When ordered Sn0.5Ge0.5Se2 (P2/m) is calculated with r²SCAN+D3(BJ), the V/N is 25 Å^3/atom. We ran r2SCAN meta-GGA on the (1 1 0) surface of MgNi2Ga (Fm-3m) (thickness t = 8.3 Å) and found that its workfunction is 4.3 eV. When the (1 1 1) surface of delta-titanium hydride (thickness t = 12.8 Å) is calculated with r2SCAN meta-GGA, the workfunction is 4.1 eV. We ran r2SCAN meta-GGA on AlBNAs (P1) and found that its density of electronic states g(E) within roughly 0.4 eV on either side of the Fermi level is 0.170 states/eV per atom. When ordered Ge0.5Si0.5O2 (Pmn21) is calculated with GGA-PBEsol, the average high-frequency dielectric constant is 3.879 and the long-wavelength index of refraction (isotropic average) is 1.970. We ran GGA-PBEsol on the (1 0 0) surface of ordered Hf0.5Ti0.5B (Pmn21) (thickness t = 7.8 Å) and found that its workfunction is 3.8 eV. We ran r2SCAN meta-GGA on the (1 1 0) surface of CsCl-type SiCo (Pm-3m) (thickness t = 5.9 Å) and found that its calculated bandgap energy is 0.0 eV. When the (11-20) surface of ScTlSe2 (R-3m) (thickness t = 7.8 Å) is calculated with LAK, the ionization energy is 5.0 eV. We ran r2SCAN meta-GGA on the (0 1 0) surface of VCoSi (Pnma) (thickness t = 7.1 Å) and found that its density of electronic states g(E) within roughly 0.2 eV on either side of the Fermi level is 1.165 states/eV per atom. When WSSe (Imm2) is calculated with PBE+D3(BJ), the V/N is 19 Å^3/atom. When the (11-20) surface of ZnGaPS (R3m) (3.8 Å film) is calculated with HSE06@PBE, the electron affinity is 3.0 eV. We ran PBE+D3(BJ) on a neutral W vacancy in NbWS4 (P-6m2) (24-atom cell) and found that its average outward displacement of the defect's nearest neighbors is 0.038 angstrom and its largest displacement of a host atom is 0.084 angstrom. When N substituting for O (site 1 of 12) in WRe3O12 (Pmm2) (8.33% N) is calculated with rVV10, the lattice constant a is 3.797 angstrom, the lattice constant b is 3.788 angstrom, the unit-cell parameter c is 13.93 angstrom, the avg. dopant–NN distance is 1.718 angstrom and the relative variation of the volume per atom is -0.641 %. When K2SeS2 (Cmc21) is calculated with GGA-PBEsol, the longitudinal wave speed cL in a polycrystal is 3.662 km s⁻¹, the polycrystalline transverse sound velocity is 2.145 km s⁻¹ and the elastic-constant Debye temperature TD is 237.4 K. We ran rev-vdW-DF2 on a neutral missing Ge atom in a sheet of GeSb2S4 (28-site supercell) and found that its calculated max. energy gap near EF is 0.301 eV and its calculated occupied-unoccupied gap is 0.301 eV. We ran GGA-PBE on the (11-20) surface of In2GaAlN4 (P3m1) (8.4 Å film) and found that its calculated bandgap energy is 0.8 eV. When ordered W0.5Mo0.5N (Pmm2) is calculated with r²SCAN+SOC, the density of electronic states g(E) within roughly 0.2 eV on either side of the Fermi level is 0.512 states/eV per atom. We ran MACE-MPA-0 (machine-learned potential) on the (0 1 0) surface of CoNiSi2 (Pmc21) (thickness t = 17.5 Å) and found that its surface energy per unit area is 3.0 J/m2. When bulk CdCl2 (R-3m) is measured, the band gap is 6.4 eV (single crystal, near-normal-incidence reflectance). When a freestanding sheet of cadmium chloride (R-3m) (1-layer) is calculated with HSE06 hybrid DFT, the calculated smallest valence-to-conduction band gap at the same k-point is 5.189 eV. When B6PN5 (P31m) is calculated with GGA-PBEsol, the V/N is 7 Å^3/atom. When a freestanding sheet of ordered Hf0.5Zr0.5SeTe (Pm) (1-layer) is calculated with GGA-PBE (remark: doubtful: the k-mesh, or the interpolation on it, may be too coarse), the density of electronic states g(E) within roughly 0.2 eV on either side of the Fermi level is 0.201 states/eV per atom. When a freestanding sheet of ReSSe (P-3m1) (2-layer) is calculated with DFT-LDA, the density of electronic states g(E) within roughly 0.2 eV on either side of the Fermi level is 0.609 states/eV per atom. We ran r2SCAN meta-GGA on a Sn atom occupying a Ga lattice site in Th2GaH4 (I4/mcm) (sublattice concentration 1/6) (remark: doubtful: the average over energy may be far from the value at the Fermi level itself, and can even change the other way) and found that its density of electronic states g(E) within roughly 0.4 eV on either side of the Fermi level is 0.236 states/eV per atom. When a Sn atom occupying a P lattice site (site 1 of 3) in Ga3Al3P5As (Pmm2) (sublattice concentration 1/10) is calculated with PBE+D3 (remark: doubtful), the net spin magnetisation per cell is 0.316 Bohr magnetons and the largest local magnetic moment (spin contribution) is 0.039 Bohr magnetons.